Calculated properties

- MnS (R3̄m), Cd(Mn) center, 1 out of 14: optB88-vdW theoretical widest gap near the Fermi level 0.810 eV, theoretical gap between filled and empty levels 0.810 eV
- Au₂AgSn (Cmcm), (001) surface plane, t_film = 7.4 Å: PBEsol work function 4.7 eV
- BN, neutral V(N) center in a sheet, +1.6% in-plane biaxial strain, 32-atom supercell: PBEsol height between the outermost atoms 0.000 Å, mean outward shift of the defect site's first shell of neighbours -0.059 Å, largest shift of a host atom 0.059 Å
- Co2Ni2Cu (R-3m), (10-11) surface, 6.4 Å film: r²SCAN+rVV10 (remark: doubtful: it includes the strain energy of another functional's geometry) surface energy 2.7 J/m2
- CaAl2PbSi (P3m1), (11-20) surface, 8.7 Å film: PBE mean distance to the nearest neighbour 2.668 Å, distance between the film's outermost nuclei 7.826 Å, shortest distance between two atoms 2.452 Å
- WCoAl (P3₁12), (0001) surface plane, t_film = 8.5 Å: LDA mean distance to the nearest neighbour 2.468 Å, distance between the film's outermost nuclei 7.106 Å, shortest distance between two atoms 2.391 Å
- SiP, sheet: PBEsol+D3 electron affinity 3.9 eV
- Ta₂C, thin film exposing the (112̄0) face, ≈8-Å-thick layer: r²SCAN density of states within about 0.2 eV of the Fermi level 0.764 states/eV per atom
- H2NiO2 (P-3m1), sheet, 3 layers: HSE06 ionization potential 4.3 eV
- Al₂Si₂O₇ (C2/c): r²SCAN shortest distance between two atoms 1.590 Å
- Co3Se4 (C2/m), (001) surface, 5.3 Å film: LDA magnetic moment 0.1 μB/atom
- tetragonal SiS₂ (I4̄2d), (110) surface plane, t_film = 11.7 Å: r²SCAN theoretical band gap 2.8 eV
- PbSn₂SSe₂ (P3m1): MACE-MPA-0 (machine-learned potential) formation energy -0.5 eV/atom
- Nb (Im3̄m), (001) surface plane, t_film = 11.4 Å: r²SCAN+SOC density of states within about 0.2 eV of the Fermi level 1.125 states/eV per atom
- WSSe (P3̄m1), free-standing 2D crystal, 3-layer: HSE06@PBE theoretical band gap 1.2 eV [experiment: WSSe (P3m1): optical gap 1.9 eV (film, 1 layer, 0 K, photoluminescence)]
- LaTi₂BiO₆ (R32), N(O) center (3-fold site), 1 out of 18: PBEsol substitution energy 2.2 eV
- Sn4S5Se3 (P1), I substituting for Se (site 1 of 3), 1 in 6: PBE+D3(BJ) lattice constant a 3.749 Å, lattice constant b 6.501 Å, lattice constant c 12.51 Å, mean distance from the doped site to its 3 nearest neighbours 3.033 Å, change in volume per atom 2.786 %
- GaSe, free-standing 2D crystal: LDA electron affinity 4.0 eV
- WMo₃ (Cmmm), (010) surface plane, t_film = 6.7 Å: PET-MAD-S 1.6 (machine-learned potential) surface energy 3.1 J/m2
- HfSSe (P3m1), neutral V(Hf) center, 27-atom supercell, elemental reference states: optB88-vdW (remark: doubtful: it includes the strain energy of another functional's geometry) formation energy 7.4 eV
- Mo₂SSeTe₂ (P3m1), neutral V(Te) center (site 4 of 4), 36-atom supercell, elemental reference states: LDA (remark: doubtful: it includes the strain energy of another functional's geometry) formation energy 2.5 eV
- Al₃Nb₃N₈ (Pm): rev-vdW-DF2 volume 14 Å³/atom
- BaPtSi₃ (I4mm): RPBE (remark: doubtful: it includes the strain energy of another functional's geometry) formation energy -0.5 eV/atom
- Ga₃P₂As (I4̄m2), (100) surface plane, t_film = 7.8 Å: PBE theoretical smallest direct gap 1.581 eV
- Ag (C2/m): r²SCAN density of states within about 0.4 eV of the Fermi level 0.264 states/eV per atom
- VO₂ (Pnma), (001) surface plane, t_film = 12.6 Å: PBEsol work function 4.6 eV [experiment: VO2 (P21/c): work function 4.81 eV]
- Hf2ZrCN2 (I4mm), Ti substituting for Hf (next to 1 C and 5 N), 25% Ti: optB88-vdW density of states within about 0.4 eV of the Fermi level 0.297 states/eV per atom
- HfSn₃S₈ (P2/m): PBE+D3(BJ) theoretical gap between filled and empty levels 0.124 eV
- MnRh, (110) film, about 8 Å thick, with Ti for the outermost Mn: PBEsol density of states within about 0.2 eV of the Fermi level 0.738 states/eV per atom, spin polarisation near the Fermi level 24.55 %, largest spin moment on one atom 3.469 μB
- MgScPtSi (P6₃mc), (101̄0) surface plane, t_film = 7.5 Å: PW91 (remark: doubtful: it includes the strain energy of another functional's geometry) surface energy 1.5 J/m2
- Sn₂GeSeTe₂ (P3m1), (112̄0) surface plane, t_film = 8.5 Å: SCAN ionization potential 4.7 eV
- TiNbAlC (P3̄m1), neutral V(Ti) center, 32-atom supercell, elemental reference states: r²SCAN formation energy 5.9 eV